HgZnCdSe₃ (Cc, No. 9) (-2% axial strain in the [010] direction) was studied in r2SCAN+D3(BJ)-ATM, where its V/N equals 26 Å3/atom.

Within QSGW, BeZn₃S₃Te (P3m1, No. 156) is found to have a calculated Eg of 2.1 eV.

BaLuCuSe3 (Cmcm) was studied in hybrid DFT (HSE06) (remark: without LO-TO splitting), where its highest optical phonon frequency at Γ equals 187 cm-1.

Cs2CaClI3 (Immm) was studied in DFT (PBEsol), where its formation energy from the elements equals -1.9 eV atom⁻¹.

Within DFT (PBEsol), Si7C (P-4m2) is found to have a V/N of 17 Å3/atom.

Within rVV10, WMo₂STe₃Se₂ (Cm, No. 8) (-1.5% (001) biaxial strain) (remark: without LO-TO splitting) is found to have a highest optical phonon frequency at Γ of 358 cm-1.

Ca₂BeN₂ (I4/mmm, No. 139) was studied in DFT (r2SCAN) (remark: without LO-TO splitting), where its highest optical phonon frequency at Γ equals 1229 cm-1.

Within RPA@r2SCAN, K₂H₆PbO₆ (R-3, No. 148) is found to have a formation energy from the elements of -1.2 eV atom⁻¹.

Within hybrid DFT (HSE06), CuIrSnS₄ (Imma, No. 74) is found to have a calculated Eg of 1.5 eV.

Within vdW-DF-cx, LaPtSbO₆ (P312, No. 149) is found to have a formation energy from the elements of -1.8 eV atom⁻¹.

Within hybrid DFT (HSE06), SnGe₄Si (Imm2, No. 44) (external pressure of 4.5 GPa) is found to have a calculated Eg of 0.7 eV.

Within r2SCAN+SOC, TaSi (Pnma, No. 62) (+0.5% axial strain in the [001] direction) is found to have a V/N of 15 Å3/atom.

Mg2ZrLi (P4/mmm) (on the lattice of Mg2ZrCu) was studied in DFT (r2SCAN), where its bulk resistivity × MFP, basal plane equals 7.992 10⁻¹⁶ Ω m² and its ρλ product along [001] equals 16.32 10⁻¹⁶ Ω m².

IrIn₆ (P4/mmm, No. 123) (external pressure of 2 GPa) was studied in DFT (PBEsol) (remark: without LO-TO splitting), where its highest optical phonon frequency at Γ equals 169 cm-1.

Within r2SCAN+D3(BJ)-ATM, Ba₂CaF₆ (Immm, No. 71) is found to have a static dielectric constant ε0 of 9.

CaMnRhP₂ (I-4m2, No. 119) was studied in hybrid DFT (HSE06), where its calculated Eg equals 0.0 eV.

Within HSE06+BSE, Mg2SiO4 (P-3m1) (+1.2% uniaxial strain along [11-20]) is found to have an index of refraction n at a wavelength of 589 nm accounting for electron-hole attraction of 1.751. Experimentally, unstrained Mg2SiO4 (olivine) has a refractive index of 1.651 (at 589 nm, mean index).

Within PBEsol+DMFT, TiAlO3 (R-3) is found to have a largest screened d-shell local moment in the paramagnetic phase of 0.623 Bohr magnetons, a max. d-shell μ_inst of 1.361 Bohr magnetons and a quasiparticle mass enhancement factor m*/mb of 2.178.

TiTa₂Ru (I4/mmm, No. 139) was studied in DFT (PBEsol), where its N(E) within ~0.2 eV of EF equals 0.676 states/eV per atom, its G_VRH equals 89.96 GPa, its Hill-averaged Young's modulus equals 236.8 GPa, its elastic stiffness constant C11 equals 345.4 GPa, its elastic stiffness constant C12 equals 165.4 GPa and its elastic stiffness constant C13 equals 156.7 GPa.

Within optB88-vdW, Ba₂Sr₂Mg₄Si₃Ge (I4mm, No. 107) (remark: doubtful: it includes the strain energy of another functional's geometry) is found to have an enthalpy of mixing ΔH_mix from the P4mm end members BaSrMg₂Si₂ and BaSrMg₂Ge₂ of -1.085 meV per atom.

Within BLYP, LaTiO (P4/nmm, No. 129) (remark: doubtful) is found to have a formation energy from the elements of -1.9 eV atom⁻¹.

ZrMo3Ga2C2 (P3m1) was studied in hybrid DFT (HSE06), where its calculated Eg equals 0.0 eV.

SnGe (P3m1, No. 156) (external pressure of 4.5 GPa) was studied in r2SCAN-L, where its N(E) within ~0.2 eV of EF equals 0.126 states/eV per atom.

AlHfPtPd (F-43m, No. 216) was studied in hybrid DFT (HSE06) (remark: doubtful: it includes the strain energy of another functional's geometry), where its formation energy from the elements equals -1.1 eV atom⁻¹.

Within DFT (r2SCAN), Li₆Br₂ICl₃ (P1, No. 1) is found to have a mean interatomic distance between chlorine and its 4 nearest neighbouring atoms of 2.399 Å.

monoclinic As₂Se₃ (P2₁/c, No. 14) (-2% axial strain in the [001] direction) was studied in r2SCAN+D3(BJ), where its length of lattice vector a equals 4.387 Å, its b equals 10.04 Å, its c-axis length equals 12.53 Å, its theoretical density equals 4.923 g cm⁻³, its average nearest-neighbor distance ⟨dNN⟩ equals 2.401 Å and its min. As–1NN distance equals 2.391 Å. Experimentally, As2Se3 (P21/c) has a = 4.3, b = 9.94, c = 12.906 Å (X-ray diffraction, on the paper's own axes). Experimentally, unstrained As2Se3 (monoclinic, P21/c) has a density of 4.85 g/cm³ (single crystal, 293 K).

Li2SrI4 (C2/m) was studied in DFT (r2SCAN) (remark: without LO-TO splitting), where its highest optical phonon frequency at Γ equals 307 cm-1.

Within hybrid DFT (HSE06), HgTe (P3221) (+3.6% shear strain between [11-20] and [0001]) is found to have a calculated Eg of 1.3 eV. Experiment gives unstrained HgTe (F-43m) a band gap of 0 eV (a semimetal, at an unstated temperature).

Within HISS+SOC, Th2N2Se (P-3m1) (+1% uniaxial strain along [1-100]) is found to have a calculated Eg^dir of 2.873 eV.

CdMg₂Se₃ (Immm, No. 71) was studied in SG4, where its V/N equals 21 Å3/atom.

CrRu₅ (Cmmm, No. 65) was studied in PET-OMat-S (machine-learned potential), where its incompressibility equals 269 GPa.

Y₂Pt₃Cu (R-3m, No. 166) (lattice parameters set to Y₂Ru₃Cu values) was studied in DFT (PBEsol), where its ab-plane electron-phonon resistivity at 300 K equals 40.74 micro-ohm cm, its phonon-limited resistivity along the c axis at 300 K equals 21.71 micro-ohm cm, its electron-phonon coupling constant λ equals 0.418 and its electronic mean free path ℓ at 300 K equals 4.661 nm.